Calculated properties

Ti5Au4 (C2/m) by DFT (r2SCAN) → formation energy from the elements -0.41 eV per atom
NaNbO3 (R3c) by DFT (r2SCAN) → formation energy from the elements -2.74 eV per atom [observed: NaNbO3 (orthorhombic perovskite, Pbcm): formation enthalpy -1299 kJ/mol (powder, 298 K, oxide melt solution calorimetry with thermochemical cycle)]
Sr18Zn35Si3P34 (P3m1) by LAK → formation energy from the elements -0.79 eV per atom
ordered CuGa1.5Al1.5Te0.5S4.5 (P1) by DFT (r2SCAN) → formation energy from the elements -0.89 eV per atom
HgBe7Te8 (Pm) by DFT (r2SCAN) → formation energy from the elements -0.39 eV per atom
HfS2 (Ibam) by r²SCAN+rVV10 → formation energy from the elements -1.36 eV per atom
Ba2La3Pt3 (P63/mcm) by r²SCAN+rVV10 → formation energy from the elements -0.78 eV per atom
Rh7Au5Be10 (Amm2) by DFT (r2SCAN) → formation energy from the elements -0.52 eV per atom
NiTiF8 (P21212), no spin by r²SCAN+rVV10 → formation energy from the elements -2.61 eV per atom
Ba2PaSb3 (C2/m) by r²SCAN+rVV10 → formation energy from the elements -1.07 eV per atom
PbCu12Cd6Ge5Te24 (C2) by HSEsol → formation energy from the elements -0.27 eV per atom
LaCuTe2 (P3m1) by r²SCAN+rVV10 → formation energy from the elements -1.11 eV per atom